Benchmark for NaLiV2O6 (C2/c)

Volume
- expt.: 13.27 Å³/atom (diffraction)
- calculated, MACE-MPA-0 (machine-learned potential): 14.56 Å³/atom
- calculated, GGA-PBEsol: 13.47 Å³/atom
- calculated, GGA-PBE: 14.29 Å³/atom
- calculated, r²SCAN+rVV10: 12.19 Å³/atom
- calculated, PBE+U: 14.39 Å³/atom
- calculated, PET-OMat-S (machine-learned potential): 14.4 Å³/atom
- calculated, r²SCAN+U: 12.51 Å³/atom
- calculated, r²SCAN: 13.32 Å³/atom
- calculated, the RPA on the volume (on PBEsol's orbitals): 12.48 Å³/atom